First-principles data

## PtK₂ (#225)
PBE results
calculated smallest direct gap: 1.528 eV

## LiRbSe (#129), on the lattice of RbLiS
r2SCAN results
calculated smallest direct gap: 3.465 eV

## KLi2Sb (Fm-3m)
WC results
calculated smallest direct gap: 1.637 eV

## MgZnTe2 (P-4m2), -1.5% biaxial strain in the (001) plane
HSE06 results
calculated smallest direct gap: 2.530 eV

## silicon(IV) oxide (#9), at 6 GPa
HSE06@PBE results
calculated smallest direct gap: 7.969 eV
observed: SiO2 (P42/mnm) at ambient pressure: optical gap = 8.75 eV (single crystal, 290 K, optical absorption threshold)

## GeSiC₂ (#187), +0.75% shear strain between [11-20] and [0001]
HSE06@PBE results
calculated smallest direct gap: 2.310 eV

## 3C-carborundum (#216)
HSEsol results
calculated smallest direct gap: 5.706 eV
observed: smallest direct gap = 6.0 eV (3C, 298 K)

## zinc blende gallium monoarsenide (#216), -1.2% biaxial strain in the (001) plane
HSE03 results
calculated smallest direct gap: 1.303 eV
observed: unstrained GaAs (cubic, F-43m): band gap = 1.4 eV (298 K)

## double perovskite barium indium tantalate
HSEsol results
calculated smallest direct gap: 5.806 eV

## cubic cadmium(II) telluride, +2% biaxial strain in the (001) plane
LDA results
calculated smallest direct gap: 0.500 eV
observed: unstrained CdTe (F-43m): band gap = 1.44 eV

## Mg2SiO4 (Fd-3m), at 2.5 GPa
HSE06@PBE results
calculated smallest direct gap: 7.102 eV
observed: Mg2SiO4 (Pnma) at ambient pressure: optical gap = 8.4 eV (optical absorption and reflectivity)

## cristobalite-type BPO4 (I-4), +0.5% biaxial strain in the (001) plane
optB86b-vdW results
calculated smallest direct gap: 7.684 eV

## cubic aluminum monophosphide, +3% biaxial strain in the (001) plane, other dimensions held
HSE06@PBE results
calculated smallest direct gap: 3.514 eV
observed: unstrained AlP (zincblende, F-43m): smallest direct gap = 3.62 eV (298 K)

## α-elemental boron, -1% biaxial strain in the (0001) plane
vdW-DF2 results
calculated smallest direct gap: 1.827 eV
observed: B (amorphous): smallest direct gap = 2.08 eV (298 K, onset of direct absorption, tentative assignment, 0.37 um film, optical absorption)

## wurtzite zinc monoxide, -2.25% biaxial strain in the (0001) plane, other dimensions held
GW (G0W0@PBE) results
calculated smallest direct gap: 2.135 eV
observed: unstrained ZnO (P63mc): band gap = 3.37 eV (powder, 10 K, photoluminescence)

## lithium iodide (#225), at 0.5 GPa
GW (G0W0@PBE) results
calculated smallest direct gap: 6.042 eV
observed: LiI (Fm-3m) at ambient pressure: band gap = 6.4 eV

## α-dilithium oxide
GW (G0W0@PBEsol) results
calculated smallest direct gap: 7.870 eV

## InNaSe₂ (#166), +3.6% biaxial strain in the (0001) plane, other dimensions held
HSE06@PBE results
calculated smallest direct gap: 1.804 eV

## zinc blende indium monophosphide
LDA results
calculated smallest direct gap: 0.445 eV
observed: band gap = 1.34 eV (zincblende, 300 K, direct)

## dolomite MgCaC₂O₆
PBE0@PBE results
calculated smallest direct gap: 8.533 eV

## Al₂InPAs₂ (#119), -0.75% biaxial strain in the (001) plane
B3LYP results
calculated smallest direct gap: 2.490 eV

## rutile tin(IV) oxide, started as Pnnm
rev-vdW-DF2 results
calculated smallest direct gap: 0.381 eV
observed: band gap = 3.6 eV (tetragonal)

## rock-salt NaF (Fm-3m), -3% uniaxial strain along [110], other dimensions held
PBE0@PBE results
calculated smallest direct gap: 9.416 eV
observed: unstrained NaF (Fm-3m): band gap = 11.5 eV (approximate)

## YNiSb (F-43m), +1.5% uniaxial strain along [001]
r2SCAN results
calculated smallest direct gap: 1.371 eV